## K2SO4 (Pnma)
rVV10 results
lattice constant a: 7.447 Å
lattice constant b: 5.738 Å
lattice constant c: 10.038 Å
measured: a = 7.423, b = 5.722, c = 10 Å (50 K, diffraction, on the paper's own axes)

## Cr2N (No. 162)
PBE+D3 results
lattice constant a: 4.735 Å
lattice constant c: 4.385 Å
measured: a = 4.8, c = 4.47 Å (ε, hexagonal)

## hcp Tc (P63/mmc)
MS2 results
lattice constant a: 2.726 Å
lattice constant c: 4.375 Å
measured: a = 2.741, c = 4.398 Å (hcp, 298 K)

## Nd3Ga3Ge2O10S3 (P-62c)
DFT-r2SCAN results
lattice constant a: 10.071 Å
lattice constant c: 7.360 Å
measured: a = 10.016, c = 7.337 Å (hexagonal, single crystal)

## Cs2ZnGe3Te8 (No. 19)
vdW-DF2 results
lattice constant a: 8.505 Å
lattice constant b: 13.851 Å
lattice constant c: 19.709 Å
measured: a = 8.134, b = 13.114, c = 18.826 Å (293 K, diffraction, on the paper's own axes)

## LaRu4Sb12 (No. 204)
HSE06+D3 results
lattice constant a: 9.133 Å
measured: a = 9.278 Å (filled skutterudite, high-pressure synthesis)

## Na3Li(SO4)2·6H2O (R3c)
r2SCAN+D3 results
lattice constant a: 8.312 Å
lattice constant c: 29.808 Å
measured: a = 8.44, c = 30.19 Å

## β-AgI (No. 186)
AM05 results
lattice constant a: 4.599 Å
lattice constant c: 7.505 Å
measured: a = 4.592, c = 7.51 Å (wurtzite)

## NbCo3 (No. 186)
DFT-PBEsol results
lattice constant a: 4.646 Å
lattice constant c: 15.216 Å

## skutterudite IrAs3
r2SCAN0 results
lattice constant a: 8.441 Å
measured: a = 8.469 Å (skutterudite, 298 K)

## GdSi (No. 62)
rev-vdW-DF2 results
lattice constant a: 7.992 Å
lattice constant b: 3.851 Å
lattice constant c: 5.740 Å
measured: a = 7.973, b = 3.858, c = 5.753 Å (diffraction, on the paper's own axes)

## Ba3V2O8 (R-3m)
rVV10 results
lattice constant a: 5.822 Å
lattice constant c: 21.459 Å
measured: a = 5.762, c = 21.29 Å (Sr3(PO4)2 type, single crystal, X-ray diffraction)

## NaCl-type TbN
r2SCAN+rVV10 results
lattice constant a: 4.912 Å
measured: a = 4.92 Å

## LaAuSb2 (No. 129)
rVV10 results
lattice constant a: 4.547 Å
lattice constant c: 10.583 Å
measured: a = 4.434, c = 10.472 Å (tetragonal ZrCuSi2 type, powder XRD)

## α-ThSi2-type LaSi2
HSE06+D3 results
lattice constant a: 4.314 Å
lattice constant c: 13.311 Å
measured: a = 4.31, c = 13.8 Å (β, α-ThSi2 type)

## ZrSeS (P3m1)
vdW-DF-cx results
lattice constant a: 3.689 Å
lattice constant c: 5.947 Å

## hexagonal Sc3In (No. 194)
r2SCAN+D3 results
lattice constant a: 6.358 Å
lattice constant c: 5.180 Å
measured: a = 6.421, c = 5.183 Å (D0_19)

## Cr2GeC MAX phase (P63/mmc)
DFT (LDA) results
lattice constant a: 2.879 Å
lattice constant c: 11.765 Å
measured: a = 2.961, c = 12.122 Å (Cr2AlC type)

## fayalite (Fe2SiO4)
DFT-HSE06 results
lattice constant a: 10.497 Å
lattice constant b: 6.081 Å
lattice constant c: 4.822 Å
measured: a = 4.816, b = 10.447, c = 6.083 Å (olivine, 10 K, Pbnm setting, neutron powder diffraction, on the paper's own axes)

## corundum-type Ti2O3 (No. 167)
DFT-r2SCAN results
lattice constant a: 5.097 Å
lattice constant c: 13.752 Å
measured: a = 5.15 Å (rhombohedral)

## infinite-layer LaNiO2
BEEF-vdW results
lattice constant a: 4.003 Å
lattice constant c: 3.385 Å
measured: a = 3.958, c = 3.363 Å (infinite-layer tetragonal, 300 K, powder XRD)

## GdAlO3 perovskite (No. 62)
r2SCAN+D4 results
lattice constant a: 5.292 Å
lattice constant b: 7.426 Å
lattice constant c: 5.236 Å
measured: a = 5.305, b = 7.449, c = 5.254 Å (295 K, diffraction, on the paper's own axes)

## defect chalcopyrite HgGa2Se4
DFT (LDA) results
lattice constant a: 5.639 Å
lattice constant c: 10.712 Å
measured: a = 5.715, c = 10.78 Å (defect chalcopyrite, 298 K)

## Sr(OH)2 (No. 62)
DFT-PBE results
lattice constant a: 10.075 Å
lattice constant b: 3.963 Å
lattice constant c: 6.081 Å

## orthorhombic PdSe2
PBE0 results
lattice constant a: 5.700 Å
lattice constant b: 5.853 Å
lattice constant c: 8.923 Å
measured: a = 5.72, b = 5.8, c = 7.67 Å (diffraction, on the paper's own axes)

## LaRu4P12 (Im-3)
r2SCANh results
lattice constant a: 8.058 Å
measured: a = 8.06 Å (powder)

## CePt (No. 63)
DFT-PBE results
lattice constant a: 3.860 Å
lattice constant b: 11.133 Å
lattice constant c: 4.412 Å
measured: a = 3.884, b = 10.845, c = 4.516 Å (diffraction, on the paper's own axes)

## CaMgSi (No. 62)
r2SCAN0 results
lattice constant a: 7.469 Å
lattice constant b: 4.431 Å
lattice constant c: 8.259 Å
measured: a = 7.441, b = 4.41, c = 8.292 Å (100 K, diffraction, on the paper's own axes)

## L12 ScAl3 (Pm-3m)
DFT-r2SCAN results
lattice constant a: 4.086 Å
measured: a = 4.106 Å (L12)

## Ba2YInTe5 (No. 36)
DFT-r2SCAN results
lattice constant a: 4.568 Å
lattice constant b: 20.480 Å
lattice constant c: 14.323 Å
measured: a = 4.514, b = 20.087, c = 14.093 Å (153 K, X-ray diffraction, on the paper's own axes)

## Tl4CdI6 (No. 128)
AM05 results
lattice constant a: 9.244 Å
lattice constant c: 9.767 Å
measured: a = 9.232, c = 9.601 Å (293 K, diffraction)

## α-Ta5Si3 (I4/mcm)
vdW-DF-cx results
lattice constant a: 6.515 Å
lattice constant c: 11.839 Å
measured: a = 9.88, c = 5.06 Å (β, W5Si3 type)